First-principles data

[GGA-PBEsol] Cr₃N₂ (chromium nitride) (R3̄m), -1.6% uniaxial deformation along [11̄00] (remark: without LO-TO splitting): highest Γ-point phonon frequency = 659 cm⁻¹
[r2SCAN meta-GGA] Zn₂Mg₂S₃Se (Pm): cell volume per atom = 22 Å^3/atom
[PET-OMAD-S (machine-learned potential)] Sr-Cu-Ag compound Sr₂CuAg (P4/mmm): bulk modulus B0 = 32 GPa
[HSE06 hybrid DFT] Sr-Mg-Zn-Cu compound Sr₆Mg₃Zn₂Cu (Cmmm): cell volume per atom = 33 Å^3/atom
[rVV10] ZrSHCl (R3m), +2.4% uniaxial deformation along [11̄00]: lowest ω_opt(Γ) (< 0 if imaginary) = 168.3 cm⁻¹
[r²SCAN+rVV10] Mn-Ga compound MnGa (Pm3̄m): net magnetic moment μ = 1.7 μ_B/atom
[PET-OMat-S (machine-learned potential)] Sn₃Si₄C₃ (R3m), biaxially strained by +2% in the (0001) plane: lowest ω_opt(Γ) (< 0 if imaginary) = 59.58 cm⁻¹
[PET-OMat-S (machine-learned potential)] Ti-Nb compound TiNb₂ (Cmmm) (remark: without LO-TO splitting): highest Γ-point phonon frequency = 212 cm⁻¹
[TASK] Sr₂TiO₄ (strontium titanium oxide) (Pbam), at the lattice parameters of Sr₂HfO₄: calculated band gap Eg = 3.5 eV [experimental value: unstrained Sr2TiO4 (I4/mmm): band gap 3.52 eV (powder, 295 K, diffuse reflectance)]
[DFT-LDA] H5NI2 (Imm2): cell volume per atom = 18 Å^3/atom
[PBEsol+DMFT] NaRhBr₆ (sodium rhodium bromide) (R3̄): largest local d moment surviving at long times in the paramagnet = 0.100 μB, largest unscreened (instantaneous) d-shell local moment = 1.244 μB, QP mass enhancement = 1.032
[GGA-PBEsol] Cd₄SSe₃ (P4̄m2): lowest ω_opt(Γ) (< 0 if imaginary) = 37.80 cm⁻¹, average κL at room temperature = 7.879 W/m-K, κph(300 K) perpendicular to the c axis = 8.010 W/m-K, κL,c(300 K) = 7.618 W/m-K, average lattice thermal conductivity of the isotopically pure crystal at room temperature = 8.092 W/m-K
[HSE06 hybrid DFT] YbLuCo4 (I-4m2): calculated band gap Eg = 0.0 eV
[SevenNet-0+D3(BJ) (machine-learned potential)] Cd₅Se₃Te₂ (Imm2): E_f = -0.5 eV atom⁻¹
[PET-MAD-S 1.6 (machine-learned potential)] InAlGa2AsSb3 (Pm): bulk modulus B0 = 50 GPa
[GGA-PBEsol] ZnAlBiTe (zinc aluminum bismuth telluride) (R3m): lowest ω_opt(Γ) (< 0 if imaginary) = 35.43 cm⁻¹, average κL at room temperature = 12.33 W/m-K, κph(300 K) perpendicular to the c axis = 12.13 W/m-K, κL,c(300 K) = 12.74 W/m-K, average lattice thermal conductivity of the isotopically pure crystal at room temperature = 12.51 W/m-K